Calculated properties

SSe3SnZr [No. 8] (-0.8% biaxial strain parallel to (100)) was studied in r2SCAN+D3(BJ)-ATM, where its average volume per atom equals 25.5 Å3/atom.
MgBeSi2As4 [I-4] was studied in LAK, where its average volume per atom equals 21.7 Å3/atom.
BiAsS [Pnma] was studied in DFT-PBEsol, where its average volume per atom equals 23.4 Å3/atom.
La4TiZrO10 [Amm2] was studied in DFT-PBEsol, where its average volume per atom equals 16.8 Å3/atom.
Within DFT-HSE06, α-PbO2-type O2Sn [No. 60] (under uniaxial strain of +1.2% in the [001] direction) is found to have an average volume per atom of 11.9 Å3/atom. Experimentally, unstrained O2Sn (P42/mnm) has a volume of 11.92 Å³/atom (diffraction).
Cu [Im-3m] was studied in DFT (LDA), where its average volume per atom equals 11.0 Å3/atom. When Cu (Fm-3m) is measured, the volume is 11.58 Å³/atom (diffraction).
Within DFT-PBEsol, TaTi3P2 [I4mm] is found to have an average volume per atom of 14.4 Å3/atom.
Within r2SCAN+rVV10, NbPt4S6Se4 [No. 156] (under uniaxial strain of +1.6% in the [11-20] direction) is found to have an average volume per atom of 20.2 Å3/atom.
Within DFT-PBEsol, CoCuV6 [No. 200] is found to have an average volume per atom of 12.3 Å3/atom.
Within DFT-r2SCAN, LiNaS4Sc2 [No. 156] is found to have an average volume per atom of 19.2 Å3/atom.
Within DFT-PBEsol, CoOP [No. 198] is found to have an average volume per atom of 10.2 Å3/atom.
Within GFN1-xTB (tight binding), Ge7Pb [No. 115] is found to have an average volume per atom of 26.2 Å3/atom.
Within PET-OMat-S+D3(BJ) (machine-learned potential), Pt3Si3Ti2Zr [No. 156] (-2% biaxial strain parallel to (0001)) is found to have an average volume per atom of 16.8 Å3/atom.
Fe7Ni2 [No. 164] was studied in DFT-PBEsol, where its average volume per atom equals 11.1 Å3/atom.
K3MoS4 [No. 217] was studied in DFT-r2SCAN, where its average volume per atom equals 28.5 Å3/atom.
SbSrZr [No. 139] was studied in DFT-PBEsol, where its average volume per atom equals 28.5 Å3/atom.
Within DFT-r2SCAN, Al7P4Sb3 [No. 160] is found to have an average volume per atom of 24.1 Å3/atom.
Within MACE-MPA-0 (machine-learned potential), half-Heusler ErNiSb [F-43m] (+2% biaxial strain in the (110) plane) is found to have an average volume per atom of 21.7 Å3/atom. Experimentally, unstrained ErNiSb (F-43m) has a volume of 20.55 Å³/atom (diffraction).
wurtzite SeZn (under uniaxial strain of -1.5% in the [11-20] direction) was studied in PET-MAD-S 1.6 (machine-learned potential), where its average volume per atom equals 22.6 Å3/atom. As measured, unstrained SeZn (P63mc) has a volume of 22.39 Å³/atom (diffraction).
Within rVV10, Br [No. 57] is found to have an average volume per atom of 30.9 Å3/atom. In the lab, Br (Cmce) shows a volume of 33.99 Å³/atom (250 K, diffraction).
Within GFN1-xTB (tight binding), Al5GaP5Sb [No. 156] is found to have an average volume per atom of 22.2 Å3/atom.
Within SevenNet-l3i5+D3(BJ) (machine-learned potential), C6N4 [No. 14] (-0.8% biaxial strain parallel to (010)) is found to have an average volume per atom of 15.3 Å3/atom.
Within PET-MAD-S 1.6 (machine-learned potential), Pb2ZrTiN4 [P4mm] is found to have an average volume per atom of 15.3 Å3/atom.
Within rigid-ion Morse (force field), Cu2O2Sr [No. 141] (remark: doubtful: it relaxed to a cell whose proportions differ from the given one's by over 8%) is found to have an average volume per atom of 13.7 Å3/atom.